Compound & Space group & Functional & Volume [Å³ per atom] & lab value \\
\hline
Ni$_{4}$PdPtMn$_{2}$ & Pmmm & DFT-PBEsol & 12.0 & - \\
calcite-type ScBO3 & R-3c & PET-MAD-S 1.6 (machine-learned potential) & 10.0 & volume 9.93 Å³/atom (diffraction) \\